DFT results

LaYNb2O8 (space group C2, No. 5) was studied in DFT (PBE) (remark: doubtful: it includes the strain energy of another functional's geometry), where its ΔEf equals -3.16 eV/atom.
Within DFT (PBE), CrB-type CaSi (remark: doubtful: it includes the strain energy of another functional's geometry) is found to have a ΔEf of -0.54 eV/atom. Experiment gives it a formation enthalpy of -99.21 kJ/mol (powder, 298 K, Knudsen effusion mass spectrometry and microbalance).
CsRb3I2Br2 (space group I4/mmm, No. 139) was studied in MS2 (remark: doubtful: it includes the strain energy of another functional's geometry), where its ΔEf equals -1.80 eV/atom.
Within PBE+D3(BJ), TaWS3Te (space group P3m1) is found to have a ΔEf of -0.82 eV/atom.
Within DFT (PBEsol), MoIr3 (space group Pm-3m, No. 221) is found to have a ΔEf of -0.28 eV/atom.
CuGaPCl (space group I2_12_12_1, No. 24) was studied in SevenNet-l3i5+D3(BJ) (machine-learned potential), where its ΔEf equals -0.27 eV/atom.
LiCo3Fe3SiGe3 (space group R3m) was studied in WC (remark: doubtful: it includes the strain energy of another functional's geometry), where its ΔEf equals -0.26 eV/atom.
ZrTiN2 (space group P-6m2, No. 187) was studied in DFT-LDA (remark: doubtful: it includes the strain energy of another functional's geometry), where its ΔEf equals -2.03 eV/atom.
Ba2CaTa3O9 (space group P-3m1, No. 164) was studied in SevenNet-l3i5 (machine-learned potential), where its ΔEf equals -2.83 eV/atom.
Sc4InN5 (space group R-3m, No. 166) was studied in DFT (PBE), where its ΔEf equals -1.45 eV/atom.
K3Sb (space group P6_3/mmc, No. 194) was studied in rev-vdW-DF2 (remark: doubtful: it includes the strain energy of another functional's geometry), where its ΔEf equals -0.45 eV/atom. In experiments on K3Sb (P63/mmc), the formation enthalpy is -188 kJ/mol (hexagonal DO18, 298 K).
Al4AsSb3 (space group P-43m, No. 215) was studied in r2SCAN meta-GGA, where its ΔEf equals -0.33 eV/atom.
Within DFT-LDA, BaSrHf2O6 (space group Imm2, No. 44) is found to have a ΔEf of -3.90 eV/atom.
WMoO6 (space group Amm2, No. 38) was studied in DFT (PBE) (remark: doubtful: it includes the strain energy of another functional's geometry), where its ΔEf equals -1.98 eV/atom.
SiGe (space group Iba2, No. 45) was studied in DFT (PBE) (remark: doubtful: it includes the strain energy of another functional's geometry), where its ΔEf equals 0.18 eV/atom.
An atomically thin sheet of PbFCl-type CaHBr (1 layer) was studied in r2SCAN+D4 (remark: doubtful: it includes the strain energy of another functional's geometry), where its ΔEf equals -1.60 eV/atom.
MnP-type PtGe was studied in DFT (PBEsol), where its ΔEf equals -0.52 eV/atom. In experiments on PtGe (Pnma), the formation enthalpy is -90.79 kJ/mol (direct synthesis calorimetry).
Al2NP (space group R3m) was studied in DFT-LDA, where its ΔEf equals -0.83 eV/atom.
Within LAK, Al4SbAs3 (space group P-43m, No. 215) is found to have a ΔEf of -0.46 eV/atom.
Within r2SCAN meta-GGA, BaCaCu4O4 (space group I-4m2, No. 119) is found to have a ΔEf of -1.51 eV/atom.
MnVAlB2 (space group C2/m, No. 12) was studied in MACE-MPA-0 (machine-learned potential), where its ΔEf equals -0.56 eV/atom.
Within PET-OMat-S (machine-learned potential), ThCr2Si2-type CeIr2Si2 is found to have a ΔEf of -1.04 eV/atom.
Within PET-OMat-S (machine-learned potential), Cd4SeS2Te (space group Pm, No. 6) is found to have a ΔEf of -0.56 eV/atom.
Within DFT (PBEsol), rock salt SnSe (space group Fm-3m, No. 225) is found to have a ΔEf of -0.45 eV/atom. As measured, SnSe (Pnma) has a formation enthalpy of -21.5 kcal/mol (298 K).